Simulation summary

Crystal & Space group & System & Method & Remark & Result & experimental value \\
\hline
Al$_{6}$Co$_{5}$Mn & #65 & (110) surface plane & r²SCAN & - & surface energy σ 2.32 J m-2 & - \\
Ga$_{2}$TeSe$_{2}$ & #9 & - & r²SCAN+rVV10 & - & V/N 26.5 Å³/atom & Ga2TeSe2 (I41md): volume 28.26 Å³/atom (diffraction) \\
MoCdTe$_{2}$ & #167 & - & r²SCAN+rVV10 & - & formation energy from the elements -0.19 eV atom⁻¹ & - \\
MoTiNiO$_{6}$ & #113 & - & r²SCAN+U & - & volumetric mass density 5.19 g/cm^3; energy above the lowest-energy combination of other phases 42 meV/atom & - \\
AlFe$_{4}$Nb$_{2}$Ti & #123 & - & PBEsol & - & shear elastic modulus 91 GPa; modulus of elasticity 241 GPa & - \\
Ru$_{3}$Ge$_{2}$ & #62 & - & r²SCAN & - & volumetric mass density 9.79 g/cm^3; energy above the lowest-energy combination of other phases 245 meV/atom; cohesion energy 5.30 eV atom⁻¹; total density of states (TDOS) at E$_{F}$ 0.85 per eV per atom & - \\
CoAs & P63/mmc & - & r²SCAN+rVV10 & the magnetic order is undecided & largest atomic magnetic moment 0.45 Bohr magnetons; spontaneous magnetization 0.00 T; unsigned degree of spin polarisation at E$_{F}$ 0.00 %; energy gain of the FM state over the most stable alternative spin configuration -3 meV per magnetic atom & - \\
GaPt$_{3}$Ru$_{3}$ & #2 & - & r²SCAN & - & volumetric mass density 15.84 g/cm^3; energy above the lowest-energy combination of other phases 31 meV/atom; cohesion energy 5.78 eV atom⁻¹; total density of states (TDOS) at E$_{F}$ 0.67 per eV per atom & - \\
GaMn$_{4}$V$_{3}$ & #229 & double counting: fixed, kelvin: 600 & PBEsol+DMFT at 600 K with a fixed double counting, paramagnetic & - & paramagnetic DMFT band gap 0.0 eV; m*/m$_{band}$ (DMFT) 2.00; DMFT electronic specific heat coefficient per formula unit 63.9 mJ/(mol K²); largest long-lived local moment along one axis in paramagnetic DMFT 0.90 Bohr magnetons; largest instantaneous local magnetic moment along one axis from DMFT 2.22 Bohr magnetons & - \\
SrSbAs$_{2}$ & #12 & start: HSE06 & G0W0@HSE06 with spin-orbit coupling & - & G0W0 class margin 0.31 eV; E$_{inv}$ (G0W0, negative for inverted bands) -0.31 eV; lasting inversion energy E$_{inv}$ at the G_0W_0 level -0.31 eV & - \\
BiKTe & #164 & - & HSE06 with spin-orbit coupling & - & ΔE$_{g}$ (smallest vertical gap minus band gap, HSE06 with SOC) 0.08 eV; E$_{g}$(HSE06) − E$_{g}$(HSE06+SOC) -0.62 eV; band gap calculated using HSE06 without spin–orbit coupling 0.00 eV & - \\
CdSrSb$_{2}$O$_{7}$ & #74 & - & G0W0@r²SCAN & - & calculated smallest vertical QP gap minus fundamental QP gap (G₀W₀ without e–h interaction) 0.09 eV & - \\